{"compound": "ZrOTe", "space_group": "#115", "method": "PBE", "remark": "doubtful", "DOS within ~0.2 eV of E_F [states/eV per atom]": 0.199}
{"compound": "MgGeTi2O6", "space_group": "#146", "method": "rev-vdW-DF2", "calculated direct gap E_g,dir [eV]": 2.001}
{"compound": "Sr2TiNbSe6", "space_group": "#123", "method": "PBE", "remark": "doubtful", "DOS within ~0.2 eV of E_F [states/eV per atom]": 0.345}
{"compound": "Zn2InVAs4", "space_group": "I-4", "method": "PET-OMAD-S (machine-learned potential)", "bulk modulus B [GPa]": 65}
{"compound": "ordered W5Ge0.5Si2.5", "space_group": "#42", "method": "PBEsol", "formation energy from the elements [eV/atom]": -0.17}
{"compound": "Pb6ZnSe7", "space_group": "#166", "method": "GFN1-xTB (tight binding)", "Hill shear modulus [GPa]": 15.44, "Hill-averaged Young's modulus [GPa]": 43.16, "elastic constant C11 [GPa]": 95.48, "elastic constant C12 [GPa]": 60.60, "elastic constant C13 [GPa]": 58.02, "elastic constant C33 [GPa]": 92.28}
{"compound": "CoNiGeSi", "space_group": "Pm", "system": "+1% biaxial strain in the (001) plane", "method": "LDA", "DOS within ~0.4 eV of E_F [states/eV per atom]": 0.386, "strain energy [meV per atom]": 2.305, "direction-averaged in-plane stress σ_ip (positive for tension) [GPa]": 2.998}
{"compound": "Ba2AlNbSe6", "space_group": "#123", "method": "PW91", "DOS within ~0.2 eV of E_F [states/eV per atom]": 0.315}
{"compound": "monoclinic Li2CO3", "system": "+2.4% equibiaxial strain in (001), other strain components zero", "method": "PBEsol", "nearest-neighbor distance averaged over all atoms [angstrom]": 1.512, "minimum first-shell distance around O [angstrom]": 1.286, "longest O–neighbour distance in the first coordination sphere [angstrom]": 1.306}
{"compound": "CuBr", "space_group": "#205", "system": "external pressure of 4 GPa", "method": "PBEsol", "lowest zone-center optical phonon frequency (negative if imaginary) [cm-1]": 40.93}
{"compound": "Ag3Co3Sn2", "space_group": "#6", "method": "PET-OMat-S (machine-learned potential)", "formation energy from the elements [eV/atom]": 0.24}
{"compound": "ScBN2", "space_group": "#123", "method": "PET-OMAD-S (machine-learned potential)", "remark": "without LO-TO splitting", "highest optical phonon frequency at Γ [cm-1]": 745}
{"compound": "Ba2YCu3O8", "space_group": "#123", "system": "+2% equibiaxial strain in (001), other strain components zero", "method": "r²SCAN", "DOS within ~0.4 eV of E_F [states/eV per atom]": 0.487, "strain energy [meV per atom]": 10.65, "direction-averaged in-plane stress σ_ip (positive for tension) [GPa]": 7.071}
{"compound": "NaLaZr2O6", "space_group": "I-42m", "system": "+3% biaxial strain in the (001) plane", "method": "SevenNet-0 (machine-learned potential)", "strain energy [meV per atom]": 19.14, "direction-averaged in-plane stress σ_ip (positive for tension) [GPa]": 7.030}
{"compound": "VN", "space_group": "#194", "system": "biaxially strained by +1% in the (0001) plane", "method": "GFN1-xTB (tight binding)", "strain energy [meV per atom]": 1.656, "direction-averaged in-plane stress σ_ip (positive for tension) [GPa]": 2.350}
{"compound": "Ba3Cu2As4", "space_group": "#12", "method": "PBE", "volume [Å^3/atom]": 28.2}
{"compound": "CoPdSbAs", "space_group": "#25", "method": "LAK", "DOS within ~0.2 eV of E_F [states/eV per atom]": 0.533}
{"compound": "Mo3Si5C8", "space_group": "#156", "system": "+2% equibiaxial strain in (10-10), other strain components zero", "method": "PW91", "DOS within ~0.4 eV of E_F [states/eV per atom]": 0.414}
{"compound": "MnFe2Ni2", "space_group": "#123", "method": "PET-OMat-S (machine-learned potential)", "bulk modulus B [GPa]": 141}
{"compound": "Ag", "space_group": "Fm-3m", "experimental value": "C44 = 46.12 GPa (fcc, single crystal, 300 K)", "method": "PBEsol", "elastic constant C44 [GPa]": 53.21}
{"compound": "YAlN2", "space_group": "#156", "method": "PBE", "directionally averaged hole effective mass (harmonic mean) [mₑ]": 1.995}
{"compound": "InB7N8", "space_group": "#38", "system": "external pressure of 2 GPa", "method": "LDA", "remark": "doubtful: the gap is so narrow that the bands may be crossed or inverted", "calculated direct gap E_g,dir [eV]": 0.702}
{"compound": "PbGeTi2O6", "space_group": "#107", "method": "PBE", "formation energy from the elements [eV/atom]": -2.29}
{"compound": "ordered GaSe0.75S0.25", "space_group": "#156", "method": "PBE+D3", "remark": "doubtful: it includes the strain energy of another functional's geometry", "formation energy from the elements [eV/atom]": -0.63}
{"compound": "C40 CrSi2", "experimental value": "volume = 12.02 Å³/atom (diffraction)", "method": "rSCAN", "volume [Å^3/atom]": 11.6}
{"compound": "LaAs", "space_group": "#194", "system": "wurtzite starting geometry", "experimental value": "LaAs (NaCl structure, Fm-3m): formation enthalpy = -73 kcal/mol", "method": "RPBE", "formation energy from the elements [eV/atom]": -1.37}
{"compound": "theta-TaN", "space_group": "P-6m2", "system": "+3.6% uniaxial strain along [0001]", "method": "r²SCAN", "remark": "without LO-TO splitting", "highest optical phonon frequency at Γ [cm-1]": 497}
{"compound": "Cs2LiVO4", "space_group": "Cmc21", "system": "-2% biaxial strain in the (001) plane", "method": "PBEsol", "electron effective mass [mₑ]": 3.49}
{"compound": "AuAgGa2", "space_group": "Fm-3m", "method": "MS2", "DOS within ~0.2 eV of E_F [states/eV per atom]": 0.365, "mean Fermi velocity ⟨v_F⟩ [10⁵ m/s]": 11.60}
{"compound": "Fe2Co3Ni3", "space_group": "#166", "method": "SevenNet-0 (machine-learned potential)", "remark": "without LO-TO splitting", "highest optical phonon frequency at Γ [cm-1]": 264}
{"compound": "MoVTe4", "space_group": "P-6m2", "system": "-1.5% biaxial strain in the (0001) plane", "method": "r²SCAN", "largest local spin magnetic moment μ_spin [μB]": 1.179}
{"compound": "AgCuSn", "space_group": "#139", "system": "-1% strain applied along the [110] axis", "method": "r²SCAN", "DOS within ~0.2 eV of E_F [states/eV per atom]": 0.301, "strain energy [meV per atom]": 0.415, "σ_uniaxial (tensile > 0) [GPa]": -0.746}